First-principles data

Q: What does DFT-r2SCAN give for NbW2CrN2 [P4mm, no. 99]?
A: The atomic volume is 11.5 Å^3/atom.

Task: estimate the DFT-r2SCAN result for Pt6GeSi2 [Fmmm, no. 69] (-0.8% (001) biaxial strain).
Answer: atomic volume 15.7 Å^3/atom

Q: What does DFT-PBEsol give for Fe5CoPd2Ni2 [P4/mmm] (+1% biaxial strain in the (001) plane)?
A: The atomic volume is 11.9 Å^3/atom.

Task: estimate the MACE-MPA-0 (machine-learned potential) result for Rh2RuAl4 [R3m].
Answer: atomic volume 14.7 Å^3/atom

Task: estimate the DFT-r2SCAN result for In5GaP3As3 [Cm].
Answer: atomic volume 26.1 Å^3/atom

Q: What does PET-OMat-S (machine-learned potential) give for Zr4Fe7Ge6 [Im-3m, no. 229] (+1.5% (001) biaxial strain)?
A: The atomic volume is 14.9 Å^3/atom.

Task: estimate the MACE-MPA-0 (machine-learned potential) result for WFePt6 [P4/mmm, no. 123].
Answer: atomic volume 15.3 Å^3/atom

Task: estimate the DFT-PBEsol result for CeRu2CP [Cmcm, no. 63].
Answer: atomic volume 14.6 Å^3/atom

Q: What does r2SCAN+rVV10 give for MnGaB [Cmmm, no. 65]?
A: The atomic volume is 10.7 Å^3/atom.

Task: estimate the DFT-PBEsol result for Mn2AuCuN [P4/mmm, no. 123].
Answer: atomic volume 11.9 Å^3/atom

Q: What does PET-OMat-S (machine-learned potential) give for YAB (YAl3B4O12) [R32] (at 4 GPa)?
A: The atomic volume is 9.0 Å^3/atom.
In the lab, YAl3B4O12 (R32) at ambient pressure shows a volume of 9.03 Å³/atom (diffraction).

Q: What does DFT-PBEsol give for MoTiCSi [R3m, no. 160] (pressure: 3 GPa)?
A: The atomic volume is 12.6 Å^3/atom.

Task: estimate the DFT-PBEsol result for SrCaFeN2 [C2/m, no. 12] (-1.5% [100] uniaxial strain).
Answer: atomic volume 16.8 Å^3/atom

Task: estimate the BEEF-vdW result for LiS [F-43m, no. 216].
Answer: atomic volume 20.7 Å^3/atom

Q: What does DFT-PBEsol give for ordered InAs0.5P0.5 [Cm, no. 8]?
A: The atomic volume is 26.8 Å^3/atom.

Q: What does DFT-r2SCAN give for B6PBi3Sb2 [P3m1, no. 156] (+0.8% [1-100] uniaxial strain)?
A: The atomic volume is 18.4 Å^3/atom.

Q: What does PET-OMat-S (machine-learned potential) give for BiTlF6 [Fm-3m, no. 225]?
A: The atomic volume is 22.2 Å^3/atom.

Task: estimate the PET-OMat-S+D3(BJ) (machine-learned potential) result for C6H10INO2 [P-1, no. 2] (pressure: 8 GPa).
Answer: atomic volume 7.5 Å^3/atom
Experimentally, C6H10INO2 (P-1) at ambient pressure has a volume of 10.57 Å³/atom (293 K, diffraction).

Q: What does BEEF-vdW give for HfNb2P [Cmcm, no. 63] (pressure: 10 GPa)?
A: The atomic volume is 16.6 Å^3/atom.

Q: What does DFT-PBEsol give for Nb2SiC [P6_3/mmc, no. 194]?
A: The atomic volume is 13.6 Å^3/atom.

Task: estimate the DFT-PBEsol result for alpha-NaHg (pressure: 4 GPa).
Answer: atomic volume 21.3 Å^3/atom
Experiment gives NaHg (Cmcm) at ambient pressure a volume of 25.26 Å³/atom (diffraction).

Task: estimate the optPBE-vdW result for Ti3NbC2N2 [R-3m].
Answer: atomic volume 10.3 Å^3/atom

Q: What does PET-OMat-S (machine-learned potential) give for MgAl2O4 [R3m, no. 160]?
A: The atomic volume is 9.7 Å^3/atom.
As measured, MgAl2O4 (Fd-3m) has a volume of 9.45 Å³/atom (diffraction).

Task: estimate the DFT-PBEsol result for LiTaSe3 [Pnma, no. 62].
Answer: atomic volume 21.1 Å^3/atom